Computed values

Compound & Space group & System & measured & Theory & Remark & Result \\
\hline
tetragonal Al2PAs & #115 & - & - & PBEsol & - & a 3.940 angstrom; c-axis lattice parameter 5.572 angstrom; mass density 3.069 g/cm^3; average nearest-neighbour interatomic distance 2.399 angstrom \\
gallium-I & - & - & a = 4.52 Å (A11, 293 K, on the paper's own axes) & PBEsol & doubtful: the k-mesh, or the interpolation on it, may be too coarse & a 4.527 angstrom; unit-cell edge length b 7.579 angstrom; c-axis lattice parameter 4.451 angstrom \\
rock-salt HfC & Fm-3m & - & a = 4.628 Å (B1), density 12.6 g/cm³ (theoretical density) & PBEsol & - & a 4.607 angstrom; mass density 12.94 g/cm^3; average nearest-neighbour interatomic distance 2.304 angstrom \\
cubic Li2CuSb & #216 & - & - & PBEsol & - & a 6.254 angstrom; mass density 5.410 g/cm^3; average nearest-neighbour interatomic distance 2.708 angstrom; shortest Cu–neighbor distance in the first coordination shell 2.708 angstrom; maximum first-shell bond length around copper 2.708 angstrom \\
orthorhombic distrontium silicide & #62 & - & a = 8.11, b = 5.15, c = 9.54 Å (diffraction, on the paper's own axes) & PBEsol & - & a 7.962 angstrom; unit-cell edge length b 5.087 angstrom; c-axis lattice parameter 9.475 angstrom; mass density 3.519 g/cm^3; average nearest-neighbour interatomic distance 3.163 angstrom \\
trigonal diniobium carbide & #164 & P = 12 GPa & Nb2C (Mo2C type, P-3m1) at ambient pressure: density 7.85 g/cm³ (x-ray); Nb2C (Mo2C type, pseudohexagonal, P-3m1) at ambient pressure: a = 3.128, c = 4.974 Å & PBEsol & - & a 3.063 angstrom; c-axis lattice parameter 4.868 angstrom; mass density 8.306 g/cm^3; average nearest-neighbour interatomic distance 2.155 angstrom; shortest Nb–neighbor distance in the first coordination shell 2.155 angstrom; maximum first-shell bond length around niobium 2.155 angstrom \\
rutile ZnF2 & P42/mnm & +1% biaxial strain in the (001) plane & unstrained ZnF2 (rutile, P42/mnm): a = 4.7, c = 3.13 Å; unstrained ZnF2 (tetragonal, P42/mnm): density 4.9 g/cm³ & PBEsol & - & a 4.768 angstrom; c-axis lattice parameter 3.109 angstrom; mass density 4.856 g/cm^3; average nearest-neighbour interatomic distance 2.041 angstrom; shortest F–neighbor distance in the first coordination shell 2.041 angstrom; maximum first-shell bond length around fluorine 2.049 angstrom \\
hexagonal Ti2AlN & #194 & P = 10 GPa & Ti2AlN (H phase, P63/mmc) at ambient pressure: density 4.31 g/cm³ (298 K, from X-ray lattice parameters); Ti2AlN (hexagonal H phase, P63/mmc) at ambient pressure: a = 2.994 Å & PBEsol & - & a 2.912 angstrom; c-axis lattice parameter 13.29 angstrom; mass density 4.653 g/cm^3; average nearest-neighbour interatomic distance 2.214 angstrom; shortest Ti–neighbor distance in the first coordination shell 2.036 angstrom; maximum first-shell bond length around titanium 2.036 angstrom \\
PbF2 & Fm-3m & - & a = 5.94 Å (β, fluorite), density 7.79 g/cm³ (fluorite, 300 K, X-ray density) & PBEsol & - & a 5.893 angstrom; mass density 7.959 g/cm^3; average nearest-neighbour interatomic distance 2.552 angstrom \\
zinc-blende AlAs & F-43m & at 4 GPa & AlAs (F-43m) at ambient pressure: a = 5.66 Å (298 K); AlAs (zincblende, F-43m) at ambient pressure: density 3.76 g/cm³ & PBEsol & - & a 5.580 angstrom; mass density 3.895 g/cm^3; average nearest-neighbour interatomic distance 2.416 angstrom; shortest Al–neighbor distance in the first coordination shell 2.416 angstrom; maximum first-shell bond length around aluminum 2.416 angstrom; ΔV/V_0 -4.870 % \\
rhombohedral GaAlO3 & #160 & +1% biaxial strain parallel to (0001) & - & PBE+D3(BJ) & - & a 3.049 angstrom; c-axis lattice parameter 19.21 angstrom; mass density 4.659 g/cm^3; average nearest-neighbour interatomic distance 1.868 angstrom; shortest Ga–neighbor distance in the first coordination shell 1.835 angstrom; maximum first-shell bond length around gallium 1.855 angstrom \\
beta-lead dioxide & #136 & P = 3 GPa & PbO2 (P42/mnm) at ambient pressure: density 9.3 g/cm³; PbO2 (rutile, P42/mnm) at ambient pressure: a = 4.95, c = 3.38 Å & r2SCAN & - & a 4.944 angstrom; c-axis lattice parameter 3.408 angstrom; mass density 9.534 g/cm^3; average nearest-neighbour interatomic distance 2.146 angstrom; shortest Pb–neighbor distance in the first coordination shell 2.146 angstrom; maximum first-shell bond length around lead 2.174 angstrom \\
L12 ScAl3 & Pm-3m & at 10 GPa & ScAl3 (L12, Pm-3m) at ambient pressure: a = 4.106 Å; ScAl3 (Pm-3m) at ambient pressure: density 3.032 g/cm³ (X-ray density) & PBEsol & - & a 3.950 angstrom; mass density 3.391 g/cm^3; average nearest-neighbour interatomic distance 2.793 angstrom; shortest Sc–neighbor distance in the first coordination shell 2.793 angstrom; maximum first-shell bond length around scandium 2.793 angstrom; ΔV/V_0 -8.678 % \\
cubic sodium hexafluoroantimonate & #225 & P = 1.5 GPa & NaSbF6 (cubic, Fm-3m) at ambient pressure: a = 8.201 Å (single crystal) & r2SCAN & - & a 8.152 angstrom; mass density 3.172 g/cm^3; average nearest-neighbour interatomic distance 1.925 angstrom; shortest F–neighbor distance in the first coordination shell 1.887 angstrom; maximum first-shell bond length around fluorine 1.887 angstrom \\
epsilon-HfH2 & I4/mmm & -1.6% biaxial strain in the (001) plane & unstrained HfH2 (I4/mmm): a = 3.478, c = 4.361 Å (diffraction); unstrained HfH2 (tetragonal, I4/mmm): density 11.4 g/cm³ (298 K) & PBEsol & - & a 3.411 angstrom; c-axis lattice parameter 4.332 angstrom; mass density 11.90 g/cm^3; average nearest-neighbour interatomic distance 2.020 angstrom; shortest H–neighbor distance in the first coordination shell 2.020 angstrom; maximum first-shell bond length around hydrogen 2.166 angstrom \\
orthorhombic Ga3NP2 & #44 & - & - & PBEsol & - & a 3.623 angstrom; unit-cell edge length b 10.93 angstrom; c-axis lattice parameter 5.083 angstrom; mass density 4.705 g/cm^3; average nearest-neighbour interatomic distance 2.096 angstrom \\
AlB2-type vanadium diboride & - & - & a = 2.998, c = 3.055 Å (C32 (AlB2 type)), density 5.1 g/cm³ (hexagonal, X-ray) & PBEsol & - & a 2.981 angstrom; c-axis lattice parameter 2.986 angstrom; mass density 5.242 g/cm^3; average nearest-neighbour interatomic distance 1.907 angstrom; mean bond length at the V site for 12-fold coordination 2.279 angstrom \\
tetragonal zirconia & - & - & a = 5.11 Å (tetragonal, face-centred fluorite-type cell), density 6.1 g/cm³ (tetragonal) & PBEsol & - & a 3.587 angstrom; c-axis lattice parameter 5.176 angstrom; mass density 6.145 g/cm^3; average nearest-neighbour interatomic distance 2.077 angstrom; shortest Zr–neighbor distance in the first coordination shell 2.077 angstrom; maximum first-shell bond length around zirconium 2.077 angstrom \\
D022 vanadium trialuminide & - & - & a = 3.78, c = 8.33 Å (D0_22) & PBEsol & - & a 3.739 angstrom; c-axis lattice parameter 8.249 angstrom; mass density 3.797 g/cm^3; average nearest-neighbour interatomic distance 2.644 angstrom; mean bond length at the V site for 12-fold coordination 2.737 angstrom \\
quartz (silica) & #152 & - & a = 4.91, c = 5.394 Å (quartz), density 2.65 g/cm³ (α-quartz (low quartz)) & PBEsol & - & a 4.958 angstrom; c-axis lattice parameter 5.453 angstrom; mass density 2.578 g/cm^3; average nearest-neighbour interatomic distance 1.621 angstrom; shortest Si nearest-neighbor distance 1.621 angstrom \\
tetragonal InAl2BN4 & #111 & under uniaxial strain of +1% in the [001] direction & - & PBEsol & - & a 4.359 angstrom; c-axis lattice parameter 4.313 angstrom; mass density 4.774 g/cm^3; average nearest-neighbour interatomic distance 1.772 angstrom; shortest B–neighbor distance in the first coordination shell 1.652 angstrom; maximum first-shell bond length around boron 1.652 angstrom \\
B2 MgAg & Pm-3m & - & a = 3.311 Å (diffraction), density 6.042 g/cm³ (single crystal, 298 K) & PBEsol & - & a 3.283 angstrom; mass density 6.205 g/cm^3; average nearest-neighbour interatomic distance 2.843 angstrom; mean bond length at the Ag site for 8-fold coordination 2.843 angstrom \\
tetragonal CdZnS2 & #115 & P = 0.5 GPa & - & PBEsol & - & a 3.922 angstrom; c-axis lattice parameter 5.645 angstrom; mass density 4.625 g/cm^3; average nearest-neighbour interatomic distance 2.377 angstrom; shortest S–neighbor distance in the first coordination shell 2.334 angstrom; maximum first-shell bond length around sulfur 2.505 angstrom \\
rock-salt CaTe & Fm-3m & at 1 GPa & CaTe (B1, Fm-3m) at ambient pressure: density 4.33 g/cm³; CaTe (cubic, Fm-3m) at ambient pressure: a = 6.358 Å & PBEsol & - & a 6.243 angstrom; mass density 4.578 g/cm^3; average nearest-neighbour interatomic distance 3.121 angstrom; shortest Ca–neighbor distance in the first coordination shell 3.121 angstrom; maximum first-shell bond length around calcium 3.121 angstrom; ΔV/V_0 -2.317 % \\